DFT results

Experimentally, RuGa2 (Fddd) has a formation enthalpy of -123 kJ/mol (give or take 0.017, by direct synthesis calorimetry). r²SCANh gives RuGa2 (Fddd) a formation energy of -0.52 eV/atom.

r²SCANh gives Nb3Se5Cl7 (P21/m) a formation energy of -1.23 eV/atom.

Experimentally, TiOCl (Pmmn) has a formation enthalpy of -180 kcal/mol (298 K). r²SCAN+U+rVV10 predicts that TiOCl (titanium(III) oxychloride) (Pmmn) has a formation energy of -2.66 eV/atom.

LDA predicts that HgCdSBr (Cmmm) has a formation energy of -0.24 eV/atom.

r²SCAN0 predicts that orthorhombic copper germanate has a formation energy of -1.50 eV/atom.

When InP (F-43m) is measured, the formation enthalpy is -70.2 kJ/mol, or -0.364 eV per atom (give or take 0.023, from red phosphorus, at 298 K, by solution calorimetry in liquid tin). PBE+D3 predicts that zinc-blende indium phosphide (F-43m) has a formation energy of -0.20 eV/atom.

Measurements on PbSe (Fm-3m) find a formation enthalpy of -24.6 kcal/mol (clausthalite). PBEsol predicts that rock-salt lead selenide (Fm-3m) has a formation energy of -0.53 eV/atom.

r²SCAN+rVV10, corrected for spin-orbit coupling gives Ba3MgSb2O9 (P63/mmc) a formation energy of -2.61 eV/atom.

Experimentally, Na2Ti6O13 (C2/m) has a formation enthalpy of -6320 kJ/mol (powder, 298.15 K, hydrofluoric acid solution calorimetry). vdW-DF-cx predicts that Na2Ti6O13 (sodium hexatitanate) (C2/m) has a formation energy of -3.02 eV/atom.

r²SCAN+D4 predicts that Tl2BiP2S7 (C2/c) has a formation energy of -0.49 eV/atom.

In the lab, MnSn2 (I4/mcm) shows a formation enthalpy of -27.4 kJ/mol (tetragonal, 298 K). PBEsol gives MnSn2 (manganese distannide) (I4/mcm) a formation energy of 0.00 eV/atom.

Experimentally, PdAu3 (alloy, Fm-3m) has a formation enthalpy of -32 kJ/mol (298 K, direct reaction calorimetry). optB88-vdW gives L12 PdAu3 (Pm-3m) a formation energy of -0.08 eV/atom.

BLYP predicts that TmAu2 (I4/mmm) has a formation energy of -0.97 eV/atom.

r²SCAN+rVV10 predicts that thiospinel CuRh2S4 has a formation energy of -0.58 eV/atom.

revPBE gives KEuSiS4 (P21) a formation energy of -1.25 eV/atom.

Measurements on PbTe (Fm-3m) find a formation enthalpy of -70.6 kJ/mol (at 298 K). LDA gives rock-salt PbTe (Fm-3m) a formation energy of -0.36 eV/atom.

LDA predicts that LuIr2 (Fd-3m) has a formation energy of -0.80 eV/atom.

In experiments on TlAgTe2 (I-4m2), the formation enthalpy is -71.51 kJ/mol (298 K, EMF). B3LYP predicts that TlAgTe2 (I-4m2) has a formation energy of -0.02 eV/atom.

AM05 gives BaMn2Sb2 (I4/mmm) a formation energy of -0.33 eV/atom.

As measured, Mg3Sb2 (P-3m1) has a formation enthalpy of -68.1 kcal/mol, or -0.591 eV/atom. HSE06+D3 gives Mg3Sb2 (magnesium antimonide) (P-3m1) a formation energy of -0.48 eV/atom.

PBE+D3 gives La4InSbS9 (P41212) a formation energy of -1.70 eV/atom.

OFR2 predicts that MnNi (P4/mmm) has a formation energy of -0.20 eV/atom.

LDA predicts that PdPb2 (I4/mcm) has a formation energy of -0.21 eV/atom.

rev-vdW-DF2 predicts that NaBa2Cu3S5 (C2/m) has a formation energy of -1.10 eV/atom.

rVV10 gives L12 Pd3Sn (Pm-3m) a formation energy of -0.47 eV/atom.

Experimentally, EuO (Fm-3m) has a formation enthalpy of -145.2 kcal/mol (298 K, corrected for assumed Eu2O3 content of EuO1.02 sample, aqueous solution calorimetry). LDA gives EuO (europium monoxide) (Fm-3m) a formation energy of -3.21 eV/atom.

As measured, UN (Fm-3m) has a formation enthalpy of -290 kJ/mol (298.15 K). PBE0 predicts that NaCl-type uranium nitride has a formation energy of -1.72 eV/atom.

In the lab, MgTiO3 (R-3) shows a formation enthalpy of -3.26 eV/atom (298 K, Kubaschewski's thermochemical tables). optB86b-vdW predicts that ilmenite magnesium titanate has a formation energy of -3.16 eV/atom.

optB88-vdW gives L12 Fe3Pt (Pm-3m) a formation energy of -0.06 eV/atom.

Experimentally, LiZnN (F-43m) has a formation enthalpy of -137 kJ/mol (powder, high-temperature oxide melt drop solution calorimetry). HSE06+D3 gives LiZnN (F-43m) a formation energy of -0.43 eV/atom.

In the lab, ErPt2 (Fd-3m) shows a formation enthalpy of -323.3 kJ/mol, or -1.117 eV/atom (powder, direct synthesis calorimetry). r²SCAN+D3 gives C15 ErPt2 a formation energy of -1.20 eV/atom.

PBE+D3 predicts that CeNiC2 (Amm2) has a formation energy of -0.22 eV/atom.